Computed values

Crystal  Symmetry  System  Theory  Remark  Computed band gap [eV]  experimental value
Al4N2PAs  I-42m  -  hybrid DFT (HSE06)  -  0.00  -
Ga₂Co₃Mn  No. 10  -  hybrid DFT (HSE06)  doubtful: it relaxed to a cell whose proportions differ from the given one's by over 8%  0.00  -
Sc₂GeSb₂Te₇  No. 164  -  r2SCAN+rVV10  -  0.32  -
Pb₂BO₃Br  No. 150  -  hybrid DFT (HSE06)  -  4.31  band gap = 3.33 eV (UV absorption edge)
Ca3Sc2O6  I4/mmm  at 6 GPa  DFT (PBEsol)  -  3.01  -
AlCuMo  No. 129  -  hybrid DFT (HSE06)  -  0.00  -
BaTiS3  R-3c  on the lattice of BaHfS3  PBEsol+DMFT  -  0.35  unstrained BaTiS3 (hexagonal room-temperature phase, P63cm): band gap = 0.3 eV (300 K, scanning tunnelling spectroscopy)
Cd₄BeSe₃Te₂  No. 44  at the lattice parameters of BeZn₄Se₃Te₂  hybrid DFT (HSE06)  -  1.91  -